Calculated properties

Calculations on trigonal Th2MgN3I in P-3m1 with HSE06 yield a calculated least direct gap of 2.80 eV. Calculations on Na5EuO4 in P-42m with r2SCAN yield a calculated least direct gap of 0.54 eV. With r2SCAN+U, we obtain for monoclinic ReTiCa2O6 in P21/c a calculated least direct gap of 0.81 eV. Calculations on BaNb2O6 in Amm2 with HSE06 yield a calculated least direct gap of 3.97 eV. In the lab, BaNb2O6 (C2221) shows a band gap of 3.84 eV (powder, diffuse reflectance). Calculations on Rb2TlLuF6 in Pc with HSE06 yield a calculated least direct gap of 6.63 eV, a density of 5.24 g/cm³ and an energy above competing phases of 2 meV/atom. With HSE06, we obtain for orthorhombic NaPH2 (sodium dihydrogen phosphide) in Fddd a calculated least direct gap of 3.46 eV. Calculations on K3B6O10Cl in R3m with HSE06 yield a calculated least direct gap of 6.93 eV. Calculations on rhombohedral barium titanate in R3m with HSE06 yield a calculated least direct gap of 4.51 eV, a density of 5.99 g/cm³ and an energy above competing phases of -29 meV/atom. Experiment gives BaTiO3 (P4mm) a density of 6.017 g/cm³ (theoretical (fully dense) density). Experiment gives BaTiO3 (tetragonal, P4mm) a smallest direct gap of 3.13 eV (single crystal, 298 K, from k^2 extrapolation, optical absorption edge). Calculations on triclinic CrInFe2S6 in P-1 with r2SCAN yield a calculated least direct gap of 0.81 eV. Calculations on monoclinic MnNiPr2O6 in P21/c with r2SCAN (remark: 4f levels left out) yield a calculated least direct gap of 2.16 eV. Calculations on rhombohedral CeRaO3 in R-3c with r2SCAN yield a calculated least direct gap of 2.48 eV. With HSE06, we obtain for Ba2TeSe3 in Pc a calculated least direct gap of 1.49 eV. With r2SCAN+U, we obtain for orthorhombic Fe2O3 (ferric oxide) in Cmc21 a calculated least direct gap of 3.18 eV. Experiment gives Fe2O3 (corundum, R-3c) a smallest direct gap of 2.58 eV (photoelectrochemical spectral response). Calculations on PbMgGe2O6 in C2/c with HSE06 yield a calculated least direct gap of 4.63 eV. With HSE06, we obtain for orthorhombic PbRb2O3 in Cmc21 a calculated least direct gap of 2.75 eV. With r2SCAN+D4, we obtain for triclinic PSOF7 in P-1 (nonmagnetic calculation) a calculated least direct gap of 6.07 eV. Calculations on orthorhombic Li5Rb2B7O14 in Ama2 with r2SCAN yield a calculated least direct gap of 5.23 eV. With HSE06, we obtain for tetragonal BeBa2H6 in I-42m a calculated least direct gap of 4.05 eV. With HSE06, we obtain for Sr2PCl in I41/amd a calculated least direct gap of 1.96 eV. Calculations on tetragonal TiBi2O5 in I4mm with HSE06 yield a calculated least direct gap of 3.64 eV. With r2SCAN, we obtain for triclinic PbO3H3 in P1 a calculated least direct gap of 2.48 eV. With r2SCAN, we obtain for CaWO4 in Cmcm a calculated least direct gap of 5.35 eV. Calculations on rhombohedral MgGeB2O6 in R-3 with HSE06 yield a calculated least direct gap of 6.80 eV and a density of 4.10 g/cm³. Calculations on cristobalite-like germanium diselenide in I-42d with HSEsol yield a calculated least direct gap of 2.77 eV, a density of 4.72 g/cm³ and an energy above competing phases of 10 meV/atom. When GeSe2 (P21/c) is measured, the band gap is 2.5 eV (crystalline). When GeSe2 (amorphous) is measured, the density is 4.16 g/cm³ (293 K).